Computed values

rhombohedral Na₃Sn₂ClF₆ in R3̄c was studied in HSE, where its computed least direct gap equals 4.59 eV. Ba3V2O8 in R-3m (on the r2SCAN structure) was studied in B3LYP, where its computed least direct gap equals 5.85 eV. Experimentally, it has a band gap of 3.8 eV (powder, diffuse reflectance). Within HSE06, corrected for spin-orbit coupling, monoclinic BaSnS₂ in P2₁/c is found to have a computed least direct gap of 2.34 eV. In the lab, BaSnS2 (P21/c) shows a band gap of 2.4 eV (monoclinic). Within B3LYP, alpha-NaFeO2-type KBiSe₂ (at the r2SCAN+rVV10 geometry) is found to have a computed least direct gap of 2.49 eV. In experiments on KBiSe2 (alloy, Fm-3m), the band gap is 0.84 eV (diffuse reflectance). NaCl-type holmium mononitride was studied in revPBE+D3 (remark: 4f levels left out), where its computed least direct gap equals 0.44 eV. As measured, HoN (Fm-3m) has a smallest direct gap of 1.48 eV (film, optical spectroscopy). Within HSE06+D3, monoclinic CrS (chromium monosulfide) in C2/c (remark: D3 may have made this false) is found to have a computed least direct gap of 1.79 eV. rhombohedral CoTiO₃ (cobalt metatitanate) in R3̄ was studied in HSE, where its computed least direct gap equals 3.77 eV. Within QSGW with the vertex, weissbergite (thallium antimony sulfide) (at the r2SCAN+rVV10 geometry) is found to have a computed least direct gap of 2.31 eV. In experiments on it, the smallest direct gap is 1.69 eV (300 K, reflectivity). Within MS2, rhombohedral bismuth(III) telluride in R3̄m is found to have a computed least direct gap of 0.62 eV. In experiments on Bi2Te3 (R-3m), the smallest direct gap is 0.18 eV. monoclinic Cs₃Nb₂AsSe₁₁ in Cc was studied in PBE0, where its computed least direct gap equals 2.79 eV. Within MS2, tetragonal BaMn₂P₂ in I4/mmm is found to have a computed least direct gap of 0.34 eV. Within LDA, rock-salt magnesium sulphide in Fm3̄m is found to have a computed least direct gap of 3.83 eV. Within evGW0, tetragonal Tl₆SeI₄ (thallium selenoiodide) in P4/mnc (at the r2SCAN+rVV10 geometry) is found to have a computed least direct gap of 2.57 eV. When it is measured, the band gap is 1.86 eV. orthorhombic CaAl₂Si₂O₇(OH)₂·H₂O in Cmcm was studied in revTPSS, where its computed least direct gap equals 5.37 eV. Within PBE0, cubic Cu₃N (cuprous nitride) in Pm3̄m is found to have a computed least direct gap of 2.34 eV. Measurements on Cu3N (cubic anti-ReO3, Pm-3m) find a smallest direct gap of 1.68 eV (film, 300 K, FTIR transmission and reflection). orthorhombic AgIO₃ (silver iodate) in Pca2₁ (at the r2SCAN+rVV10 geometry) was studied in CAM-B3LYP, where its computed least direct gap equals 7.03 eV. As measured, it has a band gap of 3.4 eV (approximate value). half-Heusler LiCdP was studied in B3LYP, where its computed least direct gap equals 1.53 eV. In experiments on LiCdP (F-43m), the band gap is 1.3 eV (half-Heusler). Within rVV10, empressite (AgTe) (remark: it relaxed far from the starting structure) is found to have a computed least direct gap of 0.42 eV. When it is measured, the band gap is 0.73 eV (orthorhombic). cubic YNiSb in F4̄3m was studied in HSE, where its computed least direct gap equals 1.53 eV. hexagonal La₃CuGeSe₇ in P6₃ (at the r2SCAN+rVV10 geometry) was studied in LC-ωPBE, where its computed least direct gap equals 6.76 eV. When it is measured, the band gap is 2.0 eV (hexagonal, approximate value). FeSi-type osmium monosilicide was studied in PBE0, where its computed least direct gap equals 1.88 eV. In experiments on it, the band gap is 0.34 eV (cubic). monoclinic Tl₂TeI₆ in P2₁/c (at the r2SCAN+rVV10 geometry) was studied in G₀W₀@HSE06, where its computed least direct gap equals 2.68 eV. In the lab, it shows an optical gap of 1.47 eV (optical). tetragonal Ba₄Ga₄SnSe₁₂ in P4̄2₁c was studied in vdW-DF3-opt2, where its computed least direct gap equals 1.26 eV. As measured, it has a band gap of 2.16 eV (tetragonal). Within G₀W₀@r²SCAN, hexagonal perovskite Ba₅Ta₄O₁₅ (geometry optimized with r2SCAN) is found to have a computed least direct gap of 5.12 eV. akermanite dicalcium magnesium disilicate was studied in HSEsol, where its computed least direct gap equals 6.73 eV. orthorhombic Sr₄V₂O₄(Se₂O₅)(SeO₃)₄ in Fdd2 (geometry optimized with r2SCAN) was studied in HSE06 with spin-orbit coupling, where its computed least direct gap equals 4.14 eV. Measurements on Sr4V2O4(Se2O5)(SeO3)4 (Fdd2) find a band gap of 2.66 eV (powder, UV-vis diffuse reflectance). rock-salt cesium fluoride in Fm3̄m (geometry optimized with r2SCAN) was studied in LAK, where its computed least direct gap equals 6.05 eV. AuI in P42/ncm was studied in HSEsol, where its computed least direct gap equals 2.86 eV. Within r²SCANh, orthorhombic Ba₄B₁₁O₂₀F in Cmc2₁ is found to have a computed least direct gap of 6.46 eV. Li2Mo2O5(SeO3)2 in Pmn21 was studied in HSE, where its computed least direct gap equals 3.82 eV. Within OFR2, chalcopyrite CdSnP2 in I-42d is found to have a computed least direct gap of 0.50 eV. As measured, it has a band gap of 1.17 eV. orthorhombic KIn(TeO₃)₂ in Pnma (geometry optimized with r2SCAN) was studied in PBE0, where its computed least direct gap equals 4.84 eV.